PET-MAD-S 1.6 (machine-learned potential) run on hexagonal Hf4AlN3 in P63/mmc, biaxial ε∥ = +1%, (0001) plane finished: volume = 13.8 Å³ per atom
DFT-PBE run on TiNbN2 in P4/mmm, +0.8% uniaxial strain along [001] finished: volume = 10.4 Å³ per atom
DFT-PBE run on tetragonal Mn3Fe2Ni5 in P4/mmm, biaxial ε∥ = +1.5%, (001) plane finished: volume = 12.2 Å³ per atom
DFT-PBE run on MnCu2In in Fm-3m finished: volume = 14.9 Å³ per atom [measured: volume 14.80 Å³/atom (diffraction)]
DFT-PBEsol run on cubic ScN (scandium mononitride) in Fm-3m finished: volume = 11.2 Å³ per atom [measured: volume 11.39 Å³/atom (diffraction)]
PET-OMat-S (machine-learned potential) run on PbFCl-type zirconium oxide sulfide, biaxial ε∥ = -0.75%, (001) plane finished: volume = 13.8 Å³ per atom [measured: unstrained ZrOS (P213): volume 15.40 Å³/atom (diffraction)]
DFT-PBE run on orthorhombic Au2PbP2 in Cmcm finished: volume = 21.6 Å³ per atom [measured: volume 20.64 Å³/atom (diffraction)]
DFT-PBEsol run on orthorhombic ordered Hf0.5Ti0.5TaSi2 in Pmmm, at 5 GPa finished: volume = 15.0 Å³ per atom
rev-vdW-DF2 run on 2H-WSe2 in P63/mmc finished: volume = 20.6 Å³ per atom [measured: volume 20.26 Å³/atom (diffraction)]
DFT-PBE run on CdHgSeTe in P3m1 finished: volume = 33.2 Å³ per atom
DFT (LDA) run on cubic RbCdBr3 (rubidium cadmium tribromide) in Pm-3m finished: volume = 31.5 Å³ per atom
DFT (r2SCAN) run on tetragonal ordered Hf0.5Zr0.5Se2 in I-4m2 finished: volume = 26.7 Å³ per atom
PET-OMat-S (machine-learned potential) run on W2MoO9 in Cmmm, +3.6% biaxial strain in the (001) plane finished: volume = 16.6 Å³ per atom
PET-MAD-S 1.6 (machine-learned potential) run on tetragonal ordered Ba0.5Ca0.5TiO3 in P4/mmm, biaxial ε∥ = +1.5%, (001) plane finished: volume = 12.3 Å³ per atom
PET-OMat-S (machine-learned potential) run on cubic double perovskite Sr2MnWO6 in Fm-3m finished: volume = 13.6 Å³ per atom [measured: Sr2MnWO6 (P21/c): volume 12.92 Å³/atom (diffraction)]
vdW-DF-cx run on monoclinic Ge6SSe2Te3 in C2/m, at 3 GPa finished: volume = 23.3 Å³ per atom